Simulation summary

Calculations on SnMoS4 (#10) with LDA yield a calculated band gap of 0.00 eV.
With Stillinger-Weber (force field), we obtain for ordered Zn0.5Hg0.5S (#115) (+0.75% uniaxial deformation along [100]) a volume of 22.4 Å³ per atom.
With PBE+D3(BJ), we obtain for AuCu3O2 (R-3m) a mean electron mass of 1.05 electron masses.
Calculations on ordered PbZr0.5Hf0.5O3 (#160) with SevenNet-0 (machine-learned potential) yield a lowest optical phonon at the zone centre (negative if imaginary) of -74.21 cm⁻¹.
Calculations on ordered Sn0.5Si0.5C (#115) (cell parameters taken from GeSiC2) with PBE yield a static permittivity of 11.2.
Calculations on ordered Ga0.5In0.5As0.5Sb0.5 (#156) (+0.75% isotropic strain within the (0001) plane) with PBE yield a volume of 30.2 Å³ per atom.
With PBEsol, we obtain for HfZr2N3 (#164) a lattice constant a of 3.201 Å, a lattice constant c of 7.877 Å, a density of 9.574 g/cm³, a mean distance to the nearest neighbour of 2.251 Å, a shortest distance from N to its first shell of neighbours of 2.237 Å and a longest distance from N to its first shell of neighbours of 2.299 Å.
Calculations on ordered ZrSe1.5Te0.5 (#156) (cell parameters taken from W2Se3Te) with PBE+D3(BJ) yield a density of states within about 0.2 eV of the Fermi level of 0.682 states/eV per atom.
Calculations on rutile SnO2 (#136) (+1% isotropic strain within the (001) plane) with GLLB-SC yield a hole mass (harmonic mean over directions) of 2.267 m_e.
With SevenNet-0 (machine-learned potential), we obtain for Au3Ag4In5 (#8) (-2.25% isotropic strain within the (010) plane) an energy relative to the unstrained cell of 4.902 meV/atom and a mean in-plane stress, positive in tension of -1.664 GPa.
Calculations on GeSi3C3Sn (#6) with LDA yield a density of states within about 0.2 eV of the Fermi level of 0.100 states/eV per atom.
In the lab, BN (hexagonal (h-BN), P63/mmc) shows a smallest direct gap of 6.4 eV (film, 300 K, photocurrent spectroscopy). Calculations on r-BN (R3m) with r2SCAN+rVV10 yield a calculated smallest direct gap of 5.322 eV.
Calculations on ordered Al0.75Ga0.25Sb (#215) (-2% isotropic strain within the (001) plane) with PBEsol yield a density of 4.653 g/cm³, a mean distance to the nearest neighbour of 2.641 Å, a shortest distance from Ga to its first shell of neighbours of 2.637 Å, a longest distance from Ga to its first shell of neighbours of 2.637 Å and a strain normal to the (001) plane of 1.922 %.
Calculations on ordered Ba0.5Ca0.5ZrO3 (#65) with PBEsol yield a hole mass (harmonic mean over directions) of 1.221 m_e.
Calculations on In3AlP4 (P-43m) (+2.4% biaxial strain in the (001) plane) with WC yield a mean electron mass of 0.09 electron masses.
Calculations on B6AlSb7 (R3) with SevenNet-l3i5 (machine-learned potential) (remark: without LO-TO splitting) yield a top optical phonon of 524 cm⁻¹.
With PBEsol, we obtain for Li2Fe3TeO8 (#186) (at a pressure of 1.5 GPa) a net moment of 0.86 μB per atom.
Calculations on Sn2CGe (P3m1) with PET-OMat-S (machine-learned potential) yield an energy of formation of 0.53 eV per atom.
Calculations on GaAl2BN4 (#6) with vdW-DF2 yield a calculated band gap of 3.92 eV.
Calculations on ordered In0.5Ga0.25Al0.25N (#156) (ordered P3m1 structure with 30% unlike-atom pairs) with PET-OMAD-S (machine-learned potential) yield an energy of formation of -0.44 eV per atom.
Calculations on LuScSi2O7 (C2) (+1.6% biaxial strain in the (010) plane) with PBEsol (remark: doubtful: the differences between the cells may be largely numerical noise or rounding) yield a mean electron mass of 2.18 electron masses.
With mBJ, we obtain for ZnGeSi2O7 (#5) (remark: doubtful) a hole mass (harmonic mean over directions) of 2.696 m_e.
With PBE, we obtain for ordered Zr0.5Ti4.5Ge3 (#38) (-1.6% isotropic strain within the (010) plane) a volume of 16.3 Å³ per atom.
With PBEsol, we obtain for La3Sc2N5 (C2/m) (at 6 GPa) a volume of 14.7 Å³ per atom.